DFT results

## double perovskite Ba2MgO6U, +3% biaxial strain in the (111) plane, other dimensions held
GGA-PBEsol results
low-frequency dielectric constant: 34

## C$_{18}$H$_{8}$N$_{4}$S$_{2}$ [C2/m]
rVV10 results
cell volume per atom: 11 Å³/atom

## LaCoAl$_{6}$ [P4/mmm]
HSE results
ΔH$_{f}$: -0.4 eV atom⁻¹

## La$_{2}$STeH$_{2}$ [P$\bar{3}$m1], ε_[1$\bar{1}$00] = +1%, uniaxial
GGA-PBEsol results
strain-induced change in total energy: 0.746 meV/atom
applied uniaxial stress (σ > 0 for tension): 1.222 GPa

## CV$_{2}$ [P$\bar{3}$m1], ε_[0001] = -1.2%, uniaxial
PET-MAD-S 1.6 (machine-learned potential) results
strain-induced change in total energy: 1.856 meV/atom
applied uniaxial stress (σ > 0 for tension): -4.846 GPa

## Cd2SeTe [Pmmn]
GGA-PBEsol results
spectral reflectance at 589 nm: 39.42 %
refractive index n (λ = 589 nm): 4.255
589 nm extinction coefficient: 0.694
refractive index n (λ = 193 nm): 1.136
193 nm extinction coefficient: 1.571

## Li$_{8}$SnGeO$_{8}$ [Amm2], +4.5% shear deformation between [010] and [001]
HSE results
computed band-gap energy: 5.0 eV

## cesium nickel trifluoride [Pm$\bar{3}$m]
GGA-PBEsol results
remark: not the ground state
cell volume per atom: 14 Å³/atom
experiment: CsNiF3 (P63/mmc): volume = 17.60 Å³/atom (diffraction)